Within DFT (PBEsol), monoclinic Nb3Si3C5 (No. 8) is found to have a unit cell dimension a of 4.509 Å, a lattice constant b of 10.06 Å, a c lattice constant of 5.526 Å, a volumetric mass density of 6.072 g/cc, a mean nearest-neighbour (NN) spacing of 1.932 Å and a lattice angle β of the conventional cell of 112.7 °.
Within r2SCAN meta-GGA, hexagonal MnRh3B2C2 (No. 187) (uniaxial strain ∥ [0001]: -1.2%) is found to have a density of states within about 0.2 eV of the Fermi energy of 0.263 states/eV per atom.
monoclinic ordered Sn0.5Si0.5O2 (No. 3) was studied in DFT (PBEsol) (remark: doubtful), where its hole conductivity effective mass (directional harmonic mean) equals 5.091 m_e.
Within EAM (force field), tetragonal PdAu3 (No. 139) (uniaxial strain ∥ [001]: -0.75%) is found to have a mean atomic volume of 16 A^3/atom.
Within DFT (PBEsol), trigonal Al2Ni (No. 164) is found to have a density of states within about 0.2 eV of the Fermi energy of 0.383 states/eV per atom, a mean magnitude of the group velocity on the Fermi surface of 6.331 10⁵ m/s, a direction-averaged ωp of 6.418 eV, a basal-plane Drude plasma energy ħω_p of 6.409 eV, a ħω_p,c of 6.436 eV and a ρ0λ averaged over transport directions of 9.324 10⁻¹⁶ Ω m².
Sn2GeSeTe2 (P3m1) was studied in DFT (PBE), where its lowest Γ-point phonon frequency excluding acoustic modes (imaginary reported as negative) equals 46.80 1/cm.
Experiment gives V2N (P-31m) a density of 5.99 g/cm³ (specific gravity) and a = 4.91, c = 4.55 Å (β, hexagonal, beta phase, range VN0.37 to VN0.493). beta-V2N (No. 162) was studied in DFT (PBEsol), where its volumetric mass density equals 6.314 g/cc, its mean nearest-neighbour (NN) spacing equals 1.970 Å, its unit cell dimension a equals 4.847 Å, its c lattice constant equals 4.493 Å and its mean distance between the vanadium site and the 3 closest atoms equals 1.971 Å.
rhombohedral ordered Ge0.9Si0.1 (No. 160) (+1.5% (10-10) biaxial strain) was studied in PET-MAD-S 1.6 (machine-learned potential), where its mean atomic volume equals 23 A^3/atom.
orthorhombic Nb4CN3 (No. 25) (3 GPa) was studied in PET-OMat-S (machine-learned potential), where its mean atomic volume equals 11 A^3/atom.
Within DFT (PBEsol), rhombohedral LaYAl2Se6 (No. 155) is found to have a CBM effective mass of 0.78 m_e.
In the lab, unstrained LiInSe2 (Pna21) shows a band gap of 2.83 eV (300 K, UV-vis-NIR transmission). Within HSE06@PBE, orthorhombic LiInSe2 (No. 33) (-3% (010) biaxial strain) is found to have a calculated smallest direct gap of 2.549 eV.
Within DFT-LDA, Hg2Sn (Fm-3m) is found to have a ΔEf of 0.0 eV per atom.
Within DFT (PBEsol), HfZr3O8 (Immm) (remark: doubtful: it includes the strain energy of another functional's geometry) is found to have a ΔEf of -3.5 eV per atom.
Within r2SCAN+D3(BJ), Nb2CN (Pm) (-3% biaxial strain in the (100) plane) is found to have a mean atomic volume of 11 A^3/atom.
Experiment gives CuAlO2 (R-3m) a volume of 10.04 Å³/atom (diffraction). Within PET-OMat-S (machine-learned potential), delafossite CuAlO2 (R-3m) is found to have a mean atomic volume of 10 A^3/atom.
hexagonal WPCl (No. 187) was studied in DFT-LDA (remark: doubtful: it includes the strain energy of another functional's geometry), where its ΔEf equals -0.2 eV per atom.